First-principles data

PBEsol predicts that monoclinic Ba5YO6 (No. 12) has a lattice parameter a of 6.571 Å, a unit-cell edge length b of 11.40 Å, a cell parameter along the c axis of 6.524 Å, a density of 6.283 g/cc, a mean NN distance of 2.484 Å and an interaxial angle β in the conventional cell of 109.4 deg.
PBEsol predicts that TiO2 (P63/mmc) (at 6 GPa) has a lattice parameter a of 5.797 Å, a cell parameter along the c axis of 9.436 Å, a density of 1.932 g/cc, a mean NN distance of 1.773 Å, a min. O–1NN distance of 1.773 Å and a longest center-to-vertex distance in the O coordination polyhedron of 1.773 Å. When TiO2 (rutile, P42/mnm) at ambient pressure is measured, the density is 4.1 g/cm³ (powder).
PET-OMAD-S (machine-learned potential) gives cubic TaZn7 (No. 225) (remark: without LO-TO splitting) a maximum zone-center phonon frequency (no LO-TO splitting) of 223 cm⁻¹.
HSE06+D3 gives triclinic tungsten thiotetrabromide (WSBr4) (No. 2) an atomic volume of 33.2 Å³ per atom. Measurements on WSBr4 (P21/c) find a volume of 29.21 Å³/atom (diffraction).
PBEsol+DMFT predicts that rhombohedral MnAgF6 (No. 148) (on the lattice of ReAgF6) has a maximum PM-phase persistent d-shell moment of 3.058 Bohr magnetons and a highest instantaneous on-site magnetic moment of the d electrons of 3.220 Bohr magnetons.
MS1 predicts that CoFe3N4 (Amm2) has a N(E) within ~0.4 eV of EF of 0.420 states/eV per atom.
PBEsol predicts that tetragonal Sc2Au (No. 139) has a lowest zone-center optical phonon frequency (negative if imaginary) of 119.3 cm⁻¹, a reflectance at 589 nm of 57.75 %, an index of refraction at 589 nm of 1.956, an index of refraction at 193 nm of 1.731 and an extinction coefficient k at 193 nm of 2.448.
PET-MAD-S 1.6 (machine-learned potential) gives ZnSiSbAs (I212121) a G_VRH of 36.69 GPa, a Young's modulus (Voigt–Reuss–Hill average) of 91.35 GPa, a ν (Hill average) of 0.245, a longitudinal wave speed cL in a polycrystal of 4.694 km s⁻¹, a polycrystalline shear wave velocity of 2.728 km s⁻¹ and a Debye temperature ΘD from the average sound velocity of 310.6 K.
HSE06+D3 predicts that trigonal Sn3Zr2SSe9 (No. 156) (+3% uniaxial strain along [11-20]) has a mean strain normal to the load axis of -0.713 %.
r²SCAN+D3(BJ) predicts that rhombohedral Te3As4 (No. 166) (+1.2% biaxial strain in the (0001) plane) has a lattice parameter a of 4.034 Å, a cell parameter along the c axis of 38.35 Å, a density of 6.291 g/cc, a mean NN distance of 2.786 Å, a min. As–1NN distance of 2.622 Å and a longest center-to-vertex distance in the As coordination polyhedron of 2.977 Å.
LDA gives tetragonal HfFe4Al8 (No. 139) (at 10 GPa) an atomic volume of 12.5 Å³ per atom.
GFN1-xTB (tight binding) predicts that W3SSe5 (Cm) (remark: doubtful: it relaxed to a cell whose proportions differ from the given one's by over 8%) has a hole eff. mass (directional harmonic avg.) of 0.696 m_e.
PBEsol gives tetragonal Cr2FeGaN (No. 123) (-1.2% biaxial strain in the (001) plane) an atomic volume of 10.4 Å³ per atom.
PBEsol predicts that rhombohedral Cd3HgS2Se2 (No. 160) has a lowest zone-center optical phonon frequency (negative if imaginary) of 24.19 cm⁻¹.
r²SCAN predicts that ZrPdSi (P63mc) has a theoretical bandgap energy of 0.00 eV.
DD-RSH-CAM gives trigonal Ca6SO2Br6 (No. 162) a theoretical bandgap energy of 6.11 eV.
PBEsol gives trigonal Ga3Al3N4As2 (No. 156) (remark: doubtful) a reflectance at 589 nm of 15.30 %, an index of refraction at 589 nm of 2.209 and an extinction coefficient k at 589 nm of 0.368.
TASK predicts that L21 MnCo2Al (+1.5% biaxial strain in the (001) plane, other dimensions held) has a N(E) within ~0.2 eV of EF of 0.713 states/eV per atom, a Fermi velocity averaged over the Fermi surface of 3.192 10⁵ m/s, a spin polarisation near the Fermi level of -40.59 % and a largest local magnetic moment (spin contribution) of 3.367 Bohr magnetons.
PBEsol predicts that tetragonal FeAlSn (No. 107) (+1.5% biaxial strain in the (001) plane) has an atomic volume of 15.4 Å³ per atom.
HSE06 predicts that beta-germanium monotelluride (at 4 GPa) (remark: doubtful: the result may have an error that comes from the set-up or the analysis) has an atomic volume of 25.3 Å³ per atom. Experiment gives GeTe (Fm-3m) at ambient pressure a volume of 27.16 Å³/atom (diffraction).
r²SCAN predicts that tetragonal Y2Ni4AlSi3 (No. 115) has a N(E) within ~0.2 eV of EF of 0.507 states/eV per atom.
PET-OMat-S (machine-learned potential) predicts that monoclinic Ag4Au5Zn (No. 10) has an atomic volume of 17.5 Å³ per atom.
HSE06 gives trigonal SrRuFeO6 (No. 163) (-4.5% biaxial strain in the (0001) plane) (remark: doubtful: two programs disagree under PBEsol) a largest local magnetic moment (spin contribution) of 2.614 Bohr magnetons and an E_strained − E_unstrained of 46.68 meV per atom.
HSE06 predicts that Pd3PtNi6 (Cm) (Cm order with 36% unlike pairs) (remark: doubtful: it includes the strain energy of another functional's geometry) has a ΔHf of -0.25 eV atom⁻¹.